DFT results

- NaCl (sodium chloride), at the lattice parameters of AgCl: GW (G0W0@PBE) calculated minimum direct band gap 8.271 eV [measured: unstrained NaCl (Fm-3m): band gap 8.77 eV (direct)]
- PbSiC2 [P-4m2]: r²SCAN0 calculated minimum direct band gap 2.626 eV
- ZrSi3O8 [P3m1]: LDA calculated minimum direct band gap 4.571 eV
- tetragonal lead titanate: HSE06 calculated minimum direct band gap 3.521 eV
- PbZrO3 (lead zirconate) [P4mm], -2.25% (001) biaxial strain, out-of-plane dimension fixed: HSE06@PBE calculated minimum direct band gap 3.818 eV
- Cu3In2ScO6 [P-3m1], on the lattice of Cu3In2AlO6: HSEsol calculated minimum direct band gap 2.984 eV
- AlN (aluminum nitride), +2.4% (11-20) biaxial strain, out-of-plane dimension fixed: PBE calculated minimum direct band gap 3.826 eV [measured: unstrained AlN (2H, P63mc): band gap 6.2 eV (300 K)]
- WMo3S5Se3 [Pm], uniaxial ε_[010] = +3%, ε_⊥ = 0: HSE06@PBE calculated minimum direct band gap 1.815 eV
- AuGaGeSe4 [I-4], under +2.25% shear between [001] and [100]: HSE06@PBE calculated minimum direct band gap 1.231 eV
- CdSnSi2O7 [C2], +1.5% (001) biaxial strain, out-of-plane dimension fixed: PBE0@PBE calculated minimum direct band gap 5.009 eV
- ScAl3N4 [P-43m]: PW91 calculated minimum direct band gap 3.769 eV
- BaFe2TiO6 [R3]: PBEsol calculated minimum direct band gap 0.715 eV
- WMoS4 [P-6m2]: HSE06@PBE calculated minimum direct band gap 2.075 eV [measured: WMoS4 (alloy, P63/mmc): smallest direct gap 1.92 eV (80 K, reflectance)]
- Ir2Cl3Br3 [Pm]: PBE+D3(BJ) calculated minimum direct band gap 1.194 eV
- CuPt-ordered Ga2PAs [R3m]: GW (G0W0@PBE) calculated minimum direct band gap 1.840 eV [measured: GaP0.5As0.5 (alloy, F-43m): smallest direct gap 2.04 eV (polycrystal, 1e+17 carriers per cm³, 300 K, electroreflectance)]
- Zn2C [Fm-3m]: HSE06 calculated minimum direct band gap 0.843 eV
- h-boron nitride, +1.6% [11-20] uniaxial strain: GW (G0W0@PBE) calculated minimum direct band gap 5.047 eV [measured: BN (hexagonal (h-BN), P63/mmc): smallest direct gap 6.45 eV (film, doped, 300 K, photocurrent excitation spectroscopy)]
- Ga3AlO6 [Cm]: PBE0@PBE calculated minimum direct band gap 5.014 eV [measured: Al0.5Ga1.5O3 (alloy, monoclinic beta, C2/m): band gap 5.15 eV (film, XPS energy loss onset)]
- LiI (lithium iodide) [Fm-3m]: PBEsol calculated minimum direct band gap 4.351 eV [measured: band gap 5.9 eV]
- KBiHf2O6 [Amm2], at 10 GPa: PBE calculated minimum direct band gap 4.129 eV
- Sc2GaN3 [I4/mmm]: AM05 calculated minimum direct band gap 0.379 eV
- 2H-tin disulfide [P-3m1], -3% [11-20] uniaxial strain: GW (G0W0@PBE) calculated minimum direct band gap 2.566 eV [measured: unstrained SnS2 (CdI2 type (C6), P-3m1): smallest direct gap 2.88 eV (direct transition, optical absorption)]
- Mg2Cd2Se3Te [P3m1]: PBE calculated minimum direct band gap 0.926 eV
- BaSrZr2O6 [Pmm2]: PBE calculated minimum direct band gap 3.421 eV